YTi2 [R-3m], fixed YSc2 cell by r²SCAN => N(E) within ~0.2 eV of EF 1.545 states/eV per atom, average band velocity magnitude at EF 1.790 10⁵ m/s, direction-averaged Drude plasma frequency 2.275 eV, ab-plane unscreened plasma frequency 2.550 eV, ρ × λ (directional average) 21.09 10⁻¹⁶ Ω m², ρ0λ within the basal plane 16.62 10⁻¹⁶ Ω m²
Hf4Pt4ZnHg3 [P-1] by r²SCAN => calculated electronic band gap 0.00 eV
Rb2SCl4IBr [I4mm] by GGA-PBEsol (remark: without LO-TO splitting) => highest optical phonon frequency at Γ 331 cm-1
IrAgSn4 [P4/mmm] by MS-B86bl => formation energy -0.15 eV/atom
Nb2Se5 [C2/m] by MACE-MPA-0 (machine-learned potential) (remark: doubtful: it relaxed to a cell whose proportions differ from the given one's by over 8%) => minimum optical phonon frequency ω_min at the Γ point (imaginary modes negative) -43.28 cm-1
CaGa2SiN4 [I-42m] by r²SCAN => directional harmonic mean hole mass ⟨1/mh*⟩⁻¹ 1.028 mₑ
KBaSc2O6 [P4/mmm] by OFR2 => N(E) within ~0.2 eV of EF 1.328 states/eV per atom
SrCaBi2B2S8 [Cm] by r²SCAN (remark: doubtful: two programs disagree under PBEsol) => calculated electronic band gap 2.31 eV
IrPt2Al2 [P-3m1] by vdW-DF-cx (remark: without LO-TO splitting) => highest optical phonon frequency at Γ 363 cm-1
CsRb3K2As2 [P3m1], pressurized to 3 GPa by r²SCAN (remark: without LO-TO splitting) => highest optical phonon frequency at Γ 164 cm-1
NaLiSeO4 [I-4] by HSE => calculated electronic band gap 6.18 eV
In2Ga2N3Sb [R3m], pressurized to 8 GPa by GGA-PBEsol => N(E) within ~0.2 eV of EF 0.192 states/eV per atom
MgBiAsO4 [Cm] by PBEsol+D3 => directional harmonic mean hole mass ⟨1/mh*⟩⁻¹ 3.174 mₑ
WCu5 [R32] by GGA-PBEsol => spin polarization around the Fermi energy 5.77 %, Voigt–Reuss–Hill shear modulus 45.55 GPa, VRH Young's modulus 126.7 GPa, elastic constant C11 282.2 GPa, elastic constant C12 173.7 GPa, elastic constant C13 131.1 GPa
MgLuY [I4mm] by GGA-PBEsol => compression modulus 42 GPa
Rb2LiIrBr6 [P-3m1] by PET-OMat-S (machine-learned potential) => elastic constant C11 19.11 GPa, elastic constant C12 5.43 GPa, elastic constant C13 0.79 GPa, elastic constant C33 18.93 GPa, elastic constant C44 0.47 GPa
RbKAuAs [P21/m], fixed RbKAgAs cell by DD-PBE0 => calculated smallest direct gap 1.779 eV
ordered Cs0.25K0.75H [I4/mmm], pressurized to 1.5 GPa by r²SCAN => atomic volume 23.1 Å³/atom
LiGeP [R3m] by GGA-PBEsol => compression modulus 44 GPa
MoV2N [C2/m] by r2SCAN+SOC => calculated electronic band gap 0.00 eV
Ca2RhPt3 [R-3m] by HSE => N(E) within ~0.2 eV of EF 0.312 states/eV per atom, Voigt–Reuss–Hill shear modulus 71.39 GPa, VRH Young's modulus 183.7 GPa, elastic constant C11 250.6 GPa, elastic constant C12 101.0 GPa, elastic constant C13 84.15 GPa
Sr3Fe2O5 [Immm], pressurized to 6 GPa by v2-sregTM => largest local magnetic moment (spin contribution) 2.893 μ_B; vs observed: Sr3Fe2O5 (Immm) at ambient pressure: ordered moment 2.76 μB (for Fe, 1.4 K, neutron powder diffraction)
MgRuSn [Pmmm] by SCAN => formation energy -0.21 eV/atom
YCu5Sb [P4/mmm] by r²SCAN (remark: doubtful: it relaxed to a cell whose proportions differ from the given one's by over 8%) => atomic volume 17.4 Å³/atom
Ba2LaRuO6 [R-3], (0001) biaxial strain, ε = -0.75% by evGW0@r2SCAN (remark: not the ground state) => calculated electronic band gap 2.10 eV
Ir2SbAsSe2 [P21] by rMGGAC => calculated smallest direct gap 2.030 eV
InGa2Al3Sb6 [P3m1], under biaxial strain of +2% in the (11-20) plane, other dimensions fixed by GGA-PBEsol => energy difference ΔE with respect to the unstrained lattice 8.064 meV atom⁻¹, average in-plane stress (σxx + σyy)/2 (tensile > 0) 2.124 GPa
ordered Zn0.5Cd0.5Te [Pmc21] by HSE => calculated electronic band gap 1.77 eV
LuO [P63/mmc], fixed ScO cell by HSE => calculated electronic band gap 0.00 eV
Pb6S2Te3Se [Cm] by HSE => average distance between Se and its 6 nearest neighbours 3.122 Å
Cd3Mg2SeTe4 [R3m] by GGA-PBEsol => compression modulus 41 GPa
Pb2HfTiO6 [R3] by r²SCAN => electron band mass 1.17 mₑ